Calculated properties

Calculations on WHfO4 [I-4m2] (at 5 GPa) with DFT-PBEsol yield an a-axis length of 3.993 angstrom, a c lattice constant of 8.965 angstrom, a theoretical density of 9.907 g/cm^3, an average nearest-neighbor distance of 2.001 angstrom and a ⟨d<sub>NN</sub>⟩ (Hf site, 6-fold coordination) of 2.063 angstrom. Calculations on BaI2 [P-62m] with DFT-PBE yield a B<sub>0</sub> of 22 GPa. With EDIP (force field), we obtain for 14H-SiC [P3m1, No. 156] an average volume per atom of 10.4 Å3/atom. Measurements on it find a volume of 10.35 Å³/atom (diffraction). With PBEsol+U, we obtain for AlNbO<sub>4</sub> [P2<sub>1</sub>, No. 4] (remark: doubtful) a m<sub>e</sub>* of 2.43 m0. Calculations on Ni<sub>3</sub>Al [Fm-3m, No. 225] with DFT-PBEsol (remark: doubtful) yield a N(E) within ~0.2 eV of E<sub>F</sub> of 0.759 states/eV per atom. With GFN1-xTB (tight binding), we obtain for HfSi3C4 [P3m1] a calculated minimum vertical band gap of 1.312 eV. With DFT (LDA), we obtain for a two-dimensional structure of WReTe<sub>4</sub> (remark: doubtful: it includes the strain energy of another functional's geometry) a formation energy from the elements of 0.13 eV atom⁻¹. With DFT-PBE, we obtain for ordered SrTi<sub>0.5</sub>Hf<sub>0.5</sub>O<sub>3</sub> [Amm2, No. 38] ((001) in-plane biaxial strain of +2%) a longest Sr–X distance (X = first-shell neighbor) of 3.071 angstrom and an out-of-plane strain normal to (001) of -1.413 %. With DFT-PBEsol, we obtain for NbP [I4<sub>1</sub>md, No. 109] (uniaxial strain ∥ [110]: -3%) an average volume per atom of 15.3 Å3/atom. Calculations on KEuAg2As2 (potassium europium silver arsenide) [P-3m1, No. 164] with DFT (r2SCAN) yield a calculated E<sub>g</sub> of 0.00 eV. With DFT-PBEsol, we obtain for TaTi2MoCN3 [P3m1] a density of states at the Fermi level of 0.673 states/eV per atom, a spin polarisation in the vicinity of the Fermi level of 19.95 % and a largest local spin magnetic moment μ<sub>spin</sub> of 0.263 μB. With PBE+D3(BJ), we obtain for ordered WSe<sub>1.75</sub>Te<sub>0.25</sub> [P3m1, No. 156] ((0001) in-plane biaxial strain of +1.5%) an out-of-plane strain normal to (0001) of -0.573 %. Calculations on TaCoCr [P3m1, No. 156] with MACE-MPA-0 (machine-learned potential) yield a lowest zone-center optical phonon frequency (negative if imaginary) of 105.7 1/cm. With DFT-PBE, we obtain for MgSnO<sub>2</sub> [Cm, No. 8] (constrained to the MgZnO<sub>2</sub> lattice) an average nearest-neighbor distance of 1.990 angstrom and a ⟨d<sub>NN</sub>⟩ (Sn site, 4-fold coordination) of 2.222 angstrom. With MACE-MPA-0 (machine-learned potential), we obtain for ZrNbO<sub>4</sub> [P-4m2, No. 115] an average volume per atom of 11.3 Å3/atom. Calculations on HfTiS4 [P21/m] with DFT-PBE yield an average volume per atom of 19.0 Å3/atom.